Computed values

1. Cs3PbLa4Ta5O21 (P1): r²SCAN crystal density 6.54 g/cc, energy above the convex hull of competing phases 51 meV/atom, cohesive energy per atom 6.62 eV atom⁻¹
2. rhombohedral IrSbO3 (R-3, no. 148): r2SCAN+rVV10 crystal density 8.01 g/cc, energy above the convex hull of competing phases 315 meV/atom, cohesive energy per atom 4.67 eV atom⁻¹
3. monoclinic ErOF (No. 14): r²SCAN formation energy -4.29 eV atom⁻¹
4. orthorhombic Cs<sub>2</sub>NaGdHF<sub>5</sub> (No. 38), (010)-oriented surface: r²SCAN surface energy 0.36 J m-2
5. Ca6Bi2S9 (P-31m): r2SCAN+rVV10 formation energy -1.85 eV atom⁻¹
6. hexagonal SrAlSbO (No. 186): r2SCAN+rVV10 bulk modulus B 57 GPa
7. tetragonal Cd<sub>2</sub>SnGeN<sub>4</sub> (No. 82), (102)-oriented surface: r²SCAN (remark: may be polar) surface energy 1.52 J m-2
8. tetragonal Ir<sub>2</sub>AgP<sub>2</sub>Br (No. 139), face: (0 0 1): r²SCAN ⟨γ⟩_Wulff 0.37 J m-2, area fraction of the dominant facet family in the Wulff shape 76 %, equilibrium morphology flatness 6.24, crystal elongation from the Wulff construction 1, Wadell sphericity of the Wulff polyhedron 0.56, ΔE<sub>f</sub> (5 nm particle) -0.384 eV atom⁻¹
9. hexagonal CaO (No. 194): HSEsol magnetic moment per atom 0.00 μ_B/atom
10. tetragonal Ni<sub>3</sub>Si (No. 82), (110)-oriented surface: r²SCAN (remark: on (110), O next to Si, H to Ni) activation barrier E<sub>a</sub> for dissociative adsorption of H<sub>2</sub>O(g) calculated with the r2SCAN functional 0.40 eV, activation barrier E<sub>a</sub> for H<sub>2</sub>O(ads) dissociation calculated with the r2SCAN functional 1.00 eV, E<sub>TS</sub> for H<sub>2</sub>O dissociation in r2SCAN 0.4 eV, r2SCAN dissociative adsorption energy of H<sub>2</sub>O (adjacent fragments) -0.73 eV
11. Cd15Be4InS20 (P1), (01-1) surface: r²SCAN surface energy 0.57 J m-2
12. cubic YbHg<sub>2</sub>In (No. 225): r2SCAN+rVV10 V/N 23.0 Å^3/atom
13. ReAu2AlSi (P4/nmm): r²SCAN formation energy -0.34 eV atom⁻¹
14. monoclinic Li<sub>2</sub>SrCaMgSiN<sub>4</sub> (No. 11), (101)-oriented surface: r²SCAN surface energy 0.83 J m-2
15. monoclinic Rb<sub>2</sub>CrSe<sub>3</sub> (No. 12): r2SCAN+rVV10 formation energy -1.05 eV atom⁻¹
16. SrY2Te4 (Pnma): r2SCAN+rVV10 magnetic moment per atom 0.00 μ_B/atom
17. monoclinic Na<sub>3</sub>WO<sub>5</sub> (No. 14): r2SCAN+U calculated energy gap 1.87 eV
18. orthorhombic BaY<sub>2</sub>Pd<sub>3</sub> (No. 63): r²SCAN E<sub>surf</sub> for the lowest-energy termination of the most easily formed face 0.22 J m-2, work function Φ for the most stable facet and termination 1.90 eV
19. monoclinic Mn<sub>8</sub>Sb<sub>15</sub>AsO<sub>33</sub> (No. 6): r2SCAN+U formation energy -1.64 eV atom⁻¹
20. hcp Mg (No. 194): r2SCAN+rVV10 V/N 22.5 Å^3/atom [experimental value: volume 23.24 Å³/atom (diffraction)]
21. orthorhombic BaSrNiCu<sub>2</sub> (No. 63): r²SCAN magnetic moment per atom 0.00 μ_B/atom
22. Ac6MoO12 (R-3): r²SCAN bulk modulus B 117 GPa
23. NaAlO2 (Pna21): DD-RSH-CAM calculated energy gap 8.46 eV
24. trigonal K<sub>3</sub>NaCu<sub>4</sub>Se<sub>4</sub> (No. 164), gap: HSE06, wavelength: 589, thickness: 500: r2SCAN with spin-orbit coupling, by independent particles and with the shift to HSE06's gap polarization anisotropy of the absorption onset with spin-orbit coupling 2.38 eV, optical absorption coefficient at 589 nm including spin-orbit coupling 7.07 per μm, solar cell efficiency limit η<sub>max</sub> at 500 nm absorber thickness including spin-orbit interaction 32.8 %, high-frequency dielectric constant in the independent-particle approximation with spin-orbit coupling 5.97
25. monoclinic KTlCS<sub>3</sub> (No. 9): r2SCAN+rVV10 V/N 24.1 Å^3/atom
26. tetragonal SrInI<sub>2</sub>F (No. 129): HSE06 with spin-orbit coupling calculated energy gap 2.18 eV
27. ZrNi4Zn (F-43m): r²SCAN V/N 12.6 Å^3/atom
28. Ru8Te13S3 (R3): r2SCAN+rVV10 shear modulus G 87 GPa, Young's modulus 214 GPa
29. orthorhombic Cs<sub>2</sub>LiGaAs<sub>2</sub> (No. 72), start: r²SCAN: GW (G0W0 from r2SCAN) calculated energy gap 2.07 eV
30. orthorhombic GaAlSb<sub>2</sub> (No. 31): r2SCAN+rVV10 magnetic moment per atom 0.00 μ_B/atom
31. CeY3N4 (Pm-3m): r²SCAN crystal density 6.37 g/cc, energy above the convex hull of competing phases 21 meV/atom, cohesive energy per atom 6.31 eV atom⁻¹, DOS(E<sub>F</sub>) 0.61 per eV per atom
32. tetragonal WNi<sub>6</sub>Ge (No. 123): r²SCAN crystal density 11.09 g/cc, energy above the convex hull of competing phases 61 meV/atom, cohesive energy per atom 5.07 eV atom⁻¹, DOS(E<sub>F</sub>) 0.80 per eV per atom